Calculated properties

We ran PBEsol on tetragonal K₂NaOBr (space group P4/mmm) and found that its theoretical direct gap E_g,dir is 1.221 eV.
When rhombohedral ordered In₀.₅Al₀.₅N (space group R-3m) ((11-20)-plane biaxial strain: +1.6%, cell clamped out of plane) is calculated with DSH, the theoretical direct gap E_g,dir is 3.143 eV. In the lab, In0.5Al0.5N (alloy, wurtzite, P63mc) shows an optical gap of 2.56 eV (film, sputtered on sapphire, degenerate n-type 10^20-10^21 cm-3, Burstein-Moss shifted).
When rhombohedral ordered CdSe₀.₂Te₀.₈ (space group R3m) ((0001)-plane biaxial strain: -3%, cell clamped out of plane) is calculated with r2SCAN0, the theoretical direct gap E_g,dir is 2.171 eV, the E_strained − E_unstrained is 20.73 meV atom⁻¹ and the average of the two in-plane principal stresses (tension taken as positive) is -3.516 GPa. Measurements on unstrained CdSe0.2Te0.8 (alloy, F-43m) find a band gap of 1.43 eV (photoluminescence).
When orthorhombic ordered Ba₀.₂₅Ca₀.₇₅S (space group Cmmm) (strained +3% in shear between [001] and [100]) is calculated with mTASK, the theoretical direct gap E_g,dir is 4.063 eV.
When tetragonal In₂Al₃PAs₄ (space group I-4m2) (strained +1.2% in shear between [001] and [100]) is calculated with PBEsol, the theoretical direct gap E_g,dir is 0.924 eV.
When orthorhombic In₅Sb₃S₃ (space group Pmm2) is calculated with CAM-B3LYP, the theoretical direct gap E_g,dir is 2.841 eV.
When monoclinic Ca₃AlGa₂Si₂NbO₁₄ (space group C2) (+1% strain applied along the [100] axis) is calculated with HSE06, the theoretical direct gap E_g,dir is 5.522 eV.
We ran HISS on rhombohedral ordered SnSe₀.₈Te₀.₂ (space group R-3m) (keeping the Pb₅Se₄Te lattice) and found that its theoretical direct gap E_g,dir is 0.170 eV. As measured, unstrained SnSe0.8Te0.2 (alloy, Pnma) has an optical gap of 0.6 eV (298 K, Te content approximately 20%, near solubility limit).
When tetragonal ordered LiCl₀.₅Br₀.₅ (space group P-4m2) (at 2 GPa) is calculated with vdW-DF3-opt2, the theoretical direct gap E_g,dir is 5.262 eV.
When monoclinic TiZr₂S₂Se₄ (space group C2/m) ((010) plane strained biaxially by +1.5%) is calculated with HSE06+D3(BJ), the theoretical direct gap E_g,dir is 0.922 eV.
When rhombohedral rubidium azide (RbN₃) (space group R-3m) is calculated with DD-PBE0, the theoretical direct gap E_g,dir is 7.807 eV.
We ran HSEsol on hexagonal zinc telluride (ZnTe) (space group P6₄22) (-2.4% uniaxial deformation along [1-100], cell otherwise fixed) and found that its theoretical direct gap E_g,dir is 1.446 eV. Measurements on unstrained ZnTe (F-43m) find a band gap of 2.39 eV (2 K).